G0W0+BSE run on KNaO (potassium sodium oxide) in P4/nmm finished: refractive index at 589 nm including excitonic effects = 1.802
HSE06+BSE run on Rb2NaInI4 (rubidium sodium indium iodide) in P2/m finished: refractive index at 589 nm including excitonic effects = 2.293
HSE06+BSE run on YGa3O6 (yttrium gallium oxide) in R3 finished: refractive index at 589 nm including excitonic effects = 2.143
HSE06+BSE run on Mg3SSe2 in Immm, +2% biaxial strain in the (001) plane, other dimensions held finished: refractive index at 589 nm including excitonic effects = 2.662
HSE06+BSE run on Y3InO6 (yttrium indium oxide) in R3 finished: refractive index at 589 nm including excitonic effects = 2.038
HSE06+BSE run on Sr3SSe2 in Immm finished: refractive index at 589 nm including excitonic effects = 2.446
HSE06+BSE run on GaAl2N3 (gallium aluminum nitride) in P-3m1, at 4 GPa finished: refractive index at 589 nm including excitonic effects = 2.427 [measured: GaAl2N3 (alloy, P63mc): refractive index = 2.176 (film, in the basal plane, prism coupling at 632.8 nm)]
HSE06+BSE run on ordered Hf0.75Zr0.25O2 in P-4m2, -2.25% biaxial strain in the (100) plane, other dimensions held finished: refractive index at 589 nm including excitonic effects = 2.293
HSE06+BSE run on LiMgInO3 (lithium magnesium indium oxide) in Imm2 finished: refractive index at 589 nm including excitonic effects = 1.990
HSE06+BSE run on ScTl2InCl6 (scandium thallium indium chloride) in R3, +3% uniaxial strain along [1-100] finished: refractive index at 589 nm including excitonic effects = 2.339
HSE06+BSE run on cadmium aluminate in Pnma finished: refractive index at 589 nm including excitonic effects = 2.010
HSE06+BSE run on K2MgBrClI2 in Immm finished: refractive index at 589 nm including excitonic effects = 1.980
G0W0+BSE run on Zn3SSe2 in I-4m2 finished: refractive index at 589 nm including excitonic effects = 2.734
G0W0+BSE run on Y2InBiO7 (yttrium indium bismuth oxide) in Ama2 finished: refractive index at 589 nm including excitonic effects = 2.170
HSE06+BSE run on zinc aluminate spinel in Fd-3m, -1% biaxial strain in the (110) plane finished: refractive index at 589 nm including excitonic effects = 1.828 [measured: unstrained ZnAl2O4 (gahnite (spinel), Fd-3m): refractive index = 1.805 (at 589 nm, natural mineral)]
HSE06+BSE run on ZrHfO4 in I41/a finished: refractive index at 589 nm including excitonic effects = 2.268
HSE06+BSE run on Rb2CdF2I2 in I4/mmm, -1.5% biaxial strain in the (001) plane finished: refractive index at 589 nm including excitonic effects = 1.993
HSE06+BSE run on Ca3MgO4 in Cmmm, +0.8% uniaxial strain along [001] finished: refractive index at 589 nm including excitonic effects = 2.013
HSE06+BSE run on SrMgSe2 in R3m finished: refractive index at 589 nm including excitonic effects = 2.702
HSE06+BSE run on CaLu2SnO6 (calcium lutetium tin oxide) in R3 finished: refractive index at 589 nm including excitonic effects = 2.041
HSE06+BSE run on Sr2ScO3Cl in P4/nmm, -3% uniaxial strain along [110] finished: refractive index at 589 nm including excitonic effects = 2.025
HSE06+BSE run on tetragonal hafnia finished: refractive index at 589 nm including excitonic effects = 2.259 [measured: HfO2 (phase not stated): refractive index = 1.95 (infrared)]
HSE06+BSE run on Mg2CdZn3O6 (magnesium cadmium zinc oxide) in P3m1 finished: refractive index at 589 nm including excitonic effects = 2.116
HSE06+BSE run on yttrium scandate in Imma, at 15 GPa finished: refractive index at 589 nm including excitonic effects = 2.163
HSE06+BSE run on ZrSnO4 (zirconium tin oxide) in Cmmm finished: refractive index at 589 nm including excitonic effects = 2.170
HSE06+BSE run on MgGa2HfO6 (magnesium gallium hafnium oxide) in R3 finished: refractive index at 589 nm including excitonic effects = 2.069
HSE06+BSE run on ordered PbZr0.5Ti0.5O3 in Cm, -4.5% biaxial strain in the (010) plane, other dimensions held finished: refractive index at 589 nm including excitonic effects = 2.680 [measured: PbZr0.5Ti0.5O3 (alloy, P4mm): refractive index = 2.54 (film, ellipsometry at 633 nm)]
HSE06+BSE run on pyrochlore lutetium titanate, at 4.5 GPa finished: refractive index at 589 nm including excitonic effects = 2.426
HSE06+BSE run on ordered Sc0.25Ga0.25Al0.5N in Cmmm, +2.4% uniaxial strain along [100], other dimensions held finished: refractive index at 589 nm including excitonic effects = 2.583
G0W0+BSE run on BaSiN2 in I-42d, +0.8% biaxial strain in the (110) plane finished: refractive index at 589 nm including excitonic effects = 2.532
HSE06+BSE run on Ca3SSe2 in P-3m1, at 2 GPa finished: refractive index at 589 nm including excitonic effects = 2.500
HSE06+BSE run on Cd2HfO4 (cadmium hafnium oxide) in C2/m finished: refractive index at 589 nm including excitonic effects = 2.227